{"compound": "Nb₃LiO₈", "space_group": "P2₁/c", "method": "r²SCAN", "net magnetization [Bohr magnetons per atom]": 0.0}
{"compound": "HfThO₄", "space_group": "C2/c", "method": "r²SCAN", "remark": "without LO-TO splitting", "maximum zone-center phonon frequency (no LO-TO splitting) [1/cm]": 694}
{"compound": "CoGe2", "space_group": "I4/mcm", "system": "(110) surface", "method": "r²SCAN", "surface energy γ [J/m2]": 0.9}
{"compound": "beta-SrCN₂", "method": "HSEsol", "calculated smallest valence-to-conduction band separation at the same k-point [eV]": 5.33, "calculated Eg^SOC [eV]": 4.29, "mass density [g cm⁻³]": 3.16, "energy above the convex hull of competing phases [meV per atom]": -370}
{"compound": "FeSbO₄", "space_group": "I4₁md", "method": "r2SCAN+U", "largest site-resolved magnetic moment [μB]": 4.00, "saturation magnetisation μ_0M_s [T]": 0.00, "FM stabilisation energy against the most favourable competing order [meV per magnetic atom]": -102}
{"compound": "Hg₂AgBS₄", "space_group": "Pmn2₁", "method": "G0W0@r2SCAN", "calculated fundamental band gap from G₀W₀ [eV]": 1.70}
{"compound": "Tc₂Mo₂C₃ (0001) surface", "space_group": "P6̄m2", "method": "r²SCAN", "surface energy γ [J/m2]": 3.3}
{"compound": "TaSiAs (001) surface", "space_group": "P4/nmm", "system": "slab: large", "method": "r²SCAN", "r²SCAN adsorption energy of NH₃ [eV]": -0.58}
{"compound": "Al₂PbS₃", "space_group": "P3̄m1", "method": "r²SCAN", "net magnetization [Bohr magnetons per atom]": 0.0}
{"compound": "Ga₆CoNa (103) surface", "space_group": "P4/mmm", "system": "spin polarization neglected", "method": "r²SCAN", "WF [eV]": 3.7}
{"compound": "RhZnTe", "space_group": "P3̄m1", "method": "r2SCAN+D4", "net magnetization [Bohr magnetons per atom]": 0.0}
{"compound": "Be₅Sr₄Na₂Si₅", "space_group": "R3m", "method": "r2SCAN+rVV10", "net magnetization [Bohr magnetons per atom]": 0.0}
{"compound": "ZrLa₂CaO₆", "space_group": "P2₁", "method": "r²SCAN", "mass density [g cm⁻³]": 5.58, "energy above the convex hull of competing phases [meV per atom]": 62, "cohesive energy per atom [eV atom⁻¹]": 6.86}
{"compound": "CrPb₁₅S₃₂", "space_group": "I4", "method": "HSE06", "mass density [g cm⁻³]": 6.06, "energy above the convex hull of competing phases [meV per atom]": 85}
{"compound": "BiCs₃Se₃", "space_group": "P2₁3", "method": "HSE06", "calculated bandgap [eV]": 2.8}
{"compound": "TlHf2AsSe2", "space_group": "P-3m1", "system": "(0001) surface", "method": "r2SCAN+rVV10", "WF [eV]": 2.6}
{"compound": "Pt₄Ir₄Rb₄Ge₃SiAs₄", "space_group": "C2", "method": "r²SCAN", "calculated bandgap [eV]": 0.0}
{"compound": "HgIrZr", "space_group": "Cmcm", "method": "LDA", "elastic shear modulus [GPa]": 61, "Young modulus [GPa]": 166}
{"compound": "SnPt₄", "space_group": "P4/m", "method": "PBEsol", "Wulff-averaged surface energy [J/m2]": 1.57, "equilibrium morphology flatness": 1, "elongation ratio of the Wulff shape": 1.01, "Wulff crystal sphericity": 0.92, "5 nm particle formation energy [eV atom⁻¹]": -0.081}
{"compound": "lithiophilite (MnLiPO₄)", "method": "r2SCAN+U", "largest site-resolved magnetic moment [μB]": 4.24, "saturation magnetisation μ_0M_s [T]": 0.00, "FM stabilisation energy against the most favourable competing order [meV per magnetic atom]": -13, "lab value": "ordered moment = 4.29 μB (for Mn)"}
{"compound": "TaIrGe", "space_group": "F-43m", "method": "DD-RSH-CAM with spin-orbit coupling", "calculated bandgap [eV]": 1.4, "lab value": "band gap = 1.64 eV (cubic half-Heusler (LiAlSi-type), ceramic, 300 K, UV-vis diffuse reflectance)"}
{"compound": "SnRu₂Tm₂", "space_group": "C2/c", "method": "r²SCAN", "E_f [eV atom⁻¹]": -0.6}
{"compound": "olivine NiMgSiO₄", "method": "r2SCAN+U (on a learned potential's structures, which DFT didn't relax again where its forces were small, with any size correction from that potential's own relaxations)", "O vacancy migration barrier along the lowest-energy path [eV]": 1.24}
{"compound": "SnGa₂BeAs₄", "space_group": "I4̄2m", "method": "r²SCAN", "volume [Å3/atom]": 22}